Computed values

* VMoN in P4/nmm: DFT-r2SCAN lattice parameter a 2.903 Å, cell length c 7.841 Å, mass density 8.088 g/cm³, average nearest-neighbor distance 2.061 Å
* Ir₃Li₃Si₂SnTi₃ in Imm2, #44: DFT-HSE06 lattice parameter a 4.260 Å, b lattice parameter 12.80 Å, cell length c 6.066 Å, mass density 9.196 g/cm³, average nearest-neighbor distance 2.541 Å, min. Si–1NN distance 2.549 Å
* AsSc₂Te in P6₃/mmc, #194, -1% biaxial strain in the (0001) plane: DFT-r2SCAN lattice parameter a 3.937 Å, cell length c 13.45 Å, mass density 5.380 g/cm³, average nearest-neighbor distance 2.763 Å, min. Te–1NN distance 2.974 Å, largest Te–ligand distance in the first coordination shell 2.974 Å
* CsLiMgS₂ in C2/m, #12: DFT-HSE06 lattice parameter a 13.38 Å, b lattice parameter 4.140 Å, cell length c 10.43 Å, mass density 3.012 g/cm³, average nearest-neighbor distance 2.659 Å, β (conventional cell) 119.4 degrees
* Fe₂GeSiY in I4mm, #107, +0.75% biaxial strain in the (001) plane: DFT-PBEsol lattice parameter a 3.967 Å, cell length c 9.564 Å, mass density 6.649 g/cm³, average nearest-neighbor distance 2.417 Å, min. Si–1NN distance 2.235 Å, largest Si–ligand distance in the first coordination shell 2.235 Å
* PtSe₈Zr₃ in P3̄m1, #164: r²SCAN+D3(BJ) lattice parameter a 3.762 Å, cell length c 23.92 Å, mass density 6.236 g/cm³, average nearest-neighbor distance 2.643 Å, min. Pt–1NN distance 2.520 Å, largest Pt–ligand distance in the first coordination shell 2.520 Å
* CuFePd₂ in P4/mmm, #123: DFT-r2SCAN lattice parameter a 2.766 Å, cell length c 7.066 Å, mass density 10.20 g/cm³, average nearest-neighbor distance 2.633 Å, min. Cu–1NN distance 2.631 Å, largest Cu–ligand distance in the first coordination shell 2.766 Å
* R-niobia in C2/m, #12: DFT-r2SCAN lattice parameter a 12.90 Å, b lattice parameter 3.824 Å, cell length c 3.982 Å, mass density 4.496 g/cm³, β (conventional cell) 90.70 degrees, largest O–ligand distance in the first coordination shell 2.199 Å; vs experimental value: Nb2O5 (phase not stated): density 4.47 g/cm³ (given as specific gravity)
* Cs₂F₆Pd in P3̄m1, #164, at 10 GPa: DFT-r2SCAN lattice parameter a 5.871 Å, cell length c 4.532 Å, mass density 5.968 g/cm³, average nearest-neighbor distance 2.111 Å, min. F–1NN distance 1.904 Å, largest F–ligand distance in the first coordination shell 1.904 Å
* NiV₄ in C2/m, #12, -1.5% biaxial strain in the (001) plane: DFT-r2SCAN lattice parameter a 11.81 Å, b lattice parameter 4.218 Å, cell length c 2.508 Å, mass density 7.022 g/cm³, average nearest-neighbor distance 2.448 Å, min. Ni–1NN distance 2.508 Å
* AuIr₄PdZn₆ in I4/mmm, #139: DFT-r2SCAN lattice parameter a 4.308 Å, cell length c 17.95 Å, mass density 14.60 g/cm³, average nearest-neighbor distance 2.599 Å, min. Au–1NN distance 2.677 Å, largest Au–ligand distance in the first coordination shell 3.047 Å
* monoclinic bismuth trioxide, -0.8% biaxial strain in the (001) plane: DFT-r2SCAN lattice parameter a 5.821 Å, b lattice parameter 8.158 Å, cell length c 7.526 Å, mass density 9.378 g/cm³, average nearest-neighbor distance 2.150 Å, min. Bi–1NN distance 2.127 Å; vs experimental value: Bi2O3 (alpha, monoclinic, P21/c): a = 5.849, b = 8.164, c = 7.504 Å (300 K, synchrotron powder XRD, on the paper's own axes); unstrained Bi2O3 (bismite, P21/c): density 9 g/cm³
* potassium tantalum oxide in Pm3̄m, #221: DFT-r2SCAN lattice parameter a 3.990 Å, mass density 7.006 g/cm³, average nearest-neighbor distance 2.160 Å, min. Ta–1NN distance 1.995 Å, largest Ta–ligand distance in the first coordination shell 1.995 Å; vs experimental value: a = 3.989 Å (cubic perovskite), density 6.97 g/cm³ (perovskite)
* BiInO₄ in P2/c, #13: DFT-r2SCAN lattice parameter a 4.947 Å, b lattice parameter 5.876 Å, cell length c 5.394 Å, mass density 8.217 g/cm³, average nearest-neighbor distance 2.092 Å, β (conventional cell) 91.65 degrees
* r-BN in R3m, +0.75% biaxial strain in the (0001) plane: r²SCAN+rVV10 lattice parameter a 2.521 Å, cell length c 9.685 Å, mass density 2.320 g/cm³, average nearest-neighbor distance 1.455 Å, min. B–1NN distance 1.455 Å, largest B–ligand distance in the first coordination shell 1.455 Å; vs experimental value: unstrained BN (rhombohedral, R3m): a = 2.498 Å, density 2.25 g/cm³
* Cu2ZnSnSe4 in I-42m: DFT-r2SCAN lattice parameter a 5.689 Å, cell length c 11.42 Å, mass density 5.634 g/cm³, average nearest-neighbor distance 2.438 Å, min. Zn–1NN distance 2.473 Å, largest Zn–ligand distance in the first coordination shell 2.473 Å; vs experimental value: a = 5.684, c = 11.353 Å (stannite, XRD), density 5.67 g/cm³ (stannite, 298 K)
* open-framework elemental silicon (Si24), +1% biaxial strain in the (010) plane: DFT-HSE06 lattice parameter a 3.867 Å, b lattice parameter 10.65 Å, cell length c 12.81 Å, mass density 2.121 g/cm³, average nearest-neighbor distance 2.345 Å, min. Si–1NN distance 2.335 Å; vs experimental value: Si (Cmcm): a = 3.815, b = 10.684, c = 12.628 Å (single crystal, 100 K, single-crystal X-ray diffraction, on the paper's own axes); unstrained Si (Si24, Cmcm): density 2.163 g/cm³
* ordered Ga₀.₇₅Al₀.₂₅As₀.₂₅Sb₀.₇₅ in Pmm2, #25: DFT-HSE06 lattice parameter a 4.265 Å, b lattice parameter 8.539 Å, cell length c 6.013 Å, mass density 5.129 g/cm³, average nearest-neighbor distance 2.566 Å, mean nearest-neighbour (NN) distance of antimony for a coordination number of 4 2.647 Å
* CaYCuGa in F-43m: DFT-r2SCAN lattice parameter a 7.091 Å, mass density 4.885 g/cm³, average nearest-neighbor distance 3.071 Å
* NiRu₂Sc₃ in Cmmm, #65: DFT-r2SCAN lattice parameter a 4.487 Å, b lattice parameter 13.38 Å, cell length c 3.206 Å, mass density 6.827 g/cm³, average nearest-neighbor distance 2.739 Å
* AlCoTi in I4mm, #107, -1.5% uniaxial strain along [001]: DFT-r2SCAN lattice parameter a 2.836 Å, cell length c 9.961 Å, mass density 5.546 g/cm³, average nearest-neighbor distance 2.489 Å, min. Ti–1NN distance 2.528 Å, largest Ti–ligand distance in the first coordination shell 2.979 Å
* CdIn2SnO6 in R-3: DFT-r2SCAN lattice parameter a 5.598 Å, cell length c 14.79 Å, mass density 6.908 g/cm³, average nearest-neighbor distance 2.102 Å
* AlF₆K₂ in P3̄m1, #164: DFT-PBEsol lattice parameter a 5.605 Å, cell length c 4.599 Å, mass density 2.909 g/cm³, average nearest-neighbor distance 2.028 Å
* CaGa₂Mg₂N₄ in Cm, #8: DFT-r2SCAN lattice parameter a 11.35 Å, b lattice parameter 3.291 Å, cell length c 8.157 Å, mass density 4.200 g/cm³, average nearest-neighbor distance 2.034 Å, β (conventional cell) 132.5 degrees